Simulation summary

When NiSnF₆ in R3̄ (ε_[0001] = -2%, uniaxial) is calculated with DFT-PBEsol, the largest local magnetic moment (spin contribution) is 1.688 Bohr magnetons, the E_strain is 0.921 meV atom⁻¹ and the uniaxial tensile stress (negative in compression) is -1.102 GPa.
When MnCr₂Se₄ in P1̄ ((001) in-plane biaxial strain of -3%, no out-of-plane cell relaxation) is calculated with HISS (remark: doubtful), the largest local magnetic moment (spin contribution) is 4.562 Bohr magnetons, the E_strain is 20.90 meV atom⁻¹ and the average in-plane stress (tensile positive) is -5.711 GPa.
We ran DFT-r2SCAN on LaFeF6 in Fm-3m (+1.6% biaxial strain in the (110) plane) and found that its largest local magnetic moment (spin contribution) is 4.199 Bohr magnetons, its E_strain is 3.574 meV atom⁻¹ and its average in-plane stress (tensile positive) is 1.805 GPa.
When AuCrO2 in P63/mmc is calculated with DFT-HSE06 (remark: not the ground state), the largest local magnetic moment (spin contribution) is 2.645 Bohr magnetons.
We ran DFT-HSE06 on Ba₂CoO₃ in Immm and found that its largest local magnetic moment (spin contribution) is 0.972 Bohr magnetons.
We ran HSE03 on WVSe₂Te₂ in P3m1 and found that its largest local magnetic moment (spin contribution) is 1.315 Bohr magnetons.
We ran DFT-r2SCAN on Mn₂GaSi in P4/mmm (at the lattice parameters of Mn₂AlSi) (remark: doubtful: the cells may be in different spin or electronic states, so their differences needn't come from the stated change) and found that its largest local magnetic moment (spin contribution) is 2.335 Bohr magnetons.
We ran DFT-PBEsol on CdNiC₂O₆ in R3̄ (+2% isotropic strain within the (0001) plane) and found that its largest local magnetic moment (spin contribution) is 1.602 Bohr magnetons, its E_strain is 5.746 meV atom⁻¹ and its average in-plane stress (tensile positive) is 4.577 GPa.
We ran mTASK on RbCrSe₂ in R3m and found that its largest local magnetic moment (spin contribution) is 3.619 Bohr magnetons.
Measurements on GeCu2O4 (I41/amd) find an ordered moment of 0.89 μB (for Cu, 2 K, neutron powder diffraction). We ran DFT-PBEsol on GeCu₂O₄ in C2/c and found that its largest local magnetic moment (spin contribution) is 0.562 Bohr magnetons.
We ran LDA+U on CaMnBr₄Cl₂ in C2 and found that its largest local magnetic moment (spin contribution) is 3.496 Bohr magnetons.
When barium iron tantalate (Ba₂FeTaO₆) in Fm3̄m (at the lattice parameters of Ba₂AlTaO₆) is calculated with DFT-HSE06, the largest local magnetic moment (spin contribution) is 4.182 Bohr magnetons.
When gadolinium orthogallate (GdGaO₃) in R3̄c (at the lattice parameters of GdAlO₃) is calculated with r2SCANh, the largest local magnetic moment (spin contribution) is 6.781 Bohr magnetons.
We ran DFT-HSE06 on NaRuF₆ in R3̄ (remark: doubtful: it relaxed to a cell whose proportions differ from the given one's by over 8%) and found that its largest local magnetic moment (spin contribution) is 1.896 Bohr magnetons.
We ran DFT (LDA) on V₄I₃Br₅ in Cm (remark: not the ground state) and found that its largest local magnetic moment (spin contribution) is 2.954 Bohr magnetons.
When Cs₂KMoBrF₅ in I4mm is calculated with GAM, the largest local magnetic moment (spin contribution) is 2.631 Bohr magnetons.
When WVTe4 in P-6m2 is calculated with optB86b-vdW, the largest local magnetic moment (spin contribution) is 0.879 Bohr magnetons.
We ran LAK on NiPtBr₆ in R3̄ (remark: not the ground state) and found that its largest local magnetic moment (spin contribution) is 1.509 Bohr magnetons.
We ran DFT-PBEsol on NbVBr₆ in I4/mmm (remark: doubtful) and found that its largest local magnetic moment (spin contribution) is 2.250 Bohr magnetons.
We ran DFT-r2SCAN on Ba₂OsBiO₆ in R3̄ (remark: not the ground state) and found that its largest local magnetic moment (spin contribution) is 1.629 Bohr magnetons.
We ran PBEsol+SOC on CrAlSe₃ in Cmc2₁ and found that its largest local magnetic moment (spin contribution) is 2.968 Bohr magnetons and its largest magnitude of the atomic orbital moment μL is 0.003 Bohr magnetons.
We ran EV93 on CuCl₃ in C2/m (ε_[001] = -1.2%, uniaxial) and found that its largest local magnetic moment (spin contribution) is 0.727 Bohr magnetons.
When EuAgSeF in P4/nmm (+3% strain along the [110] axis, no transverse cell relaxation) is calculated with PBEsol+U, the largest local magnetic moment (spin contribution) is 6.740 Bohr magnetons.
We ran BLYP on FeAuF₆ in R3̄ (+0.8% isotropic strain within the (101̄0) plane) and found that its largest local magnetic moment (spin contribution) is 3.759 Bohr magnetons.